DFT results

Within r2SCAN, orthorhombic Ru₅AuGa₆ (Immm) is found to have a volume of 13.8 Å³ per atom.
Ba2PtBiN (P4/mmm) was studied in r2SCAN+rVV10, where its volume equals 27.9 Å³ per atom.
Within r2SCAN, rhombohedral ScNb₃(PO₄)₆ (R3) is found to have a volume of 14.4 Å³ per atom.
Cr3Se2S2 (C2/m) was studied in r2SCAN, where its volume equals 18.9 Å³ per atom.
Sr2Ag9In3 (Cmcm) was studied in r2SCAN, where its volume equals 21.7 Å³ per atom.
Within r2SCAN+rVV10, tetragonal Ca₂AcSnN (P4/mmm) is found to have a volume of 25.7 Å³ per atom.
monoclinic Sr₂PtTiO₆ (P2₁/c) was studied in r2SCAN, where its volume equals 12.1 Å³ per atom.
Within r2SCAN+rVV10, orthorhombic BaAgCmTe₃ (Cmcm) is found to have a volume of 32.7 Å³ per atom.
Experimentally, C24H20N4 (I-42m) has a volume of 9.42 Å³/atom (120 K, diffraction). Within r2SCAN+rVV10, C24H20N4 (I-42m) is found to have a volume of 9.1 Å³ per atom.
Within r2SCAN, tetragonal HfTi₂Ni₉ (P4/mmm) is found to have a volume of 11.8 Å³ per atom.
monoclinic MnNi₄Al (C2/m) was studied in r2SCAN, where its volume equals 11.3 Å³ per atom.
orthorhombic Y₅Fe₂S₂ (Cmcm) was studied in r2SCAN, where its volume equals 22.1 Å³ per atom.
CsK2MnCl5 (I4/mcm) was studied in r2SCAN+U+rVV10, where its volume equals 29.0 Å³ per atom.
orthorhombic W₃B (Cmcm) was studied in r2SCAN, where its volume equals 13.3 Å³ per atom.
hexagonal Y₈AuIn₃ (P6₃mc) was studied in r2SCAN, where its volume equals 28.1 Å³ per atom.
monoclinic Ba₃Sr₅Cu₄Co₄O₂₄ (Cm) was studied in r2SCAN+U, where its volume equals 11.8 Å³ per atom.
orthorhombic BaAg₅Ga₂ (Immm) was studied in r2SCAN, where its volume equals 21.4 Å³ per atom.
monoclinic NiN₂Se₂ (C2/m) was studied in r2SCAN+rVV10, where its volume equals 19.9 Å³ per atom.
Within r2SCAN, trigonal Cs₂Bi₂Ga₂O₇ (P3̄m1) is found to have a volume of 21.0 Å³ per atom.
Within r2SCAN, monoclinic Y₃Ni₄Zn₂ (C2/m) is found to have a volume of 17.5 Å³ per atom.
BaCu2P2 (I4/mmm) was studied in r2SCAN, where its volume equals 18.0 Å³ per atom.
rhombohedral CsCeIn₂I₆ (R3) was studied in r2SCAN+U, where its volume equals 51.3 Å³ per atom.
orthorhombic Y₄SnGeC (Cmcm) was studied in r2SCAN, where its volume equals 25.0 Å³ per atom.
Measurements on CuS (P63/mmc) find a volume of 16.82 Å³/atom (55 K, diffraction). cubic copper(II) sulfide (F4̄3m) was studied in r2SCAN, where its volume equals 17.2 Å³ per atom.